DFT results

crystal & symmetry & case & functional & remark & result & observed \\
\hline
silicon ditelluride & I4/mcm, no. 140 & under 3 GPa & WC & - & electronic density of states near the Fermi level (within about 0.2 eV) 0.520 states/eV per atom & - \\
SnHfSi$_4$CGe$_5$ & R3, no. 146 & - & DFT-PBEsol & - & reflectivity at 589 nm 57.76 %; real part of the complex refractive index at 589 nm 3.657; Im(ñ) at 589 nm 3.597; real part of the complex refractive index at 193 nm 0.878; Im(ñ) at 193 nm 2.452 & - \\
MnFe3Co3 & Fmm2 & +1.2% uniaxial strain along [010] & DFT-PBEsol & - & total magnetic moment per atom 1.99 μ_B/atom & - \\
C$_{11}$H$_7$N & P2$_1$, no. 4 & (001) in-plane biaxial strain of +2.25% & r²SCAN+D3(BJ) & - & average volume per atom 10.2 Å³/atom & unstrained C11H7N (P21): volume = 10.20 Å³/atom (100 K, diffraction) \\
hcp argon & - & under 4 GPa & MS1 & - & calculated E$_{gap}$ 10.36 eV & Ar (solid) at ambient pressure: band gap = 14.2 eV (direct) \\
MnO$_4$ & P2/m, no. 10 & spin-polarized, FM & TM & - & electronic density of states near the Fermi level (within about 0.4 eV) 0.208 states/eV per atom; spin polarisation in the vicinity of the Fermi level 84.52 %; max. atomic spin moment m$_s$ 2.342 Bohr magnetons & - \\
Co$_2$AlNb & Amm2, no. 38 & in the NbIrCo$_2$ lattice & DFT-PBEsol & - & average nearest-neighbour interatomic distance 2.474 Å; average nearest-neighbor distance at the 12-coordinate Al site 2.629 Å & - \\
Ga$_4$Pd$_2$Sc$_3$ & P$\bar{6}$, no. 174 & - & PET-OMAD-S (machine-learned potential) & - & min. optical phonon freq. at Γ (imag. as negative) 107.5 cm⁻¹ & - \\
ZrCu$_2$Sr$_2$Se$_5$ & C2/m, no. 12 & - & DFT-r2SCAN & - & formation energy per atom -1.48 eV atom⁻¹ & - \\
Ga$_4$CuPd$_3$La$_2$ & P$\bar{4}$m2, no. 115 & -1.6% [100] uniaxial strain & PET-OMAD-S (machine-learned potential) & - & average volume per atom 18.8 Å³/atom & - \\
In$_2$K$_2$IBr$_5$ & P1, no. 1 & - & GW (G₀W₀@HSE06) & - & calculated E$_{gap}$ 2.36 eV & - \\
Pb$_4$SSe$_3$ & Cmmm, no. 65 & - & DFT-PBEsol & doubtful: the gap is so narrow that the bands may be crossed or inverted & calculated direct band gap 0.120 eV & - \\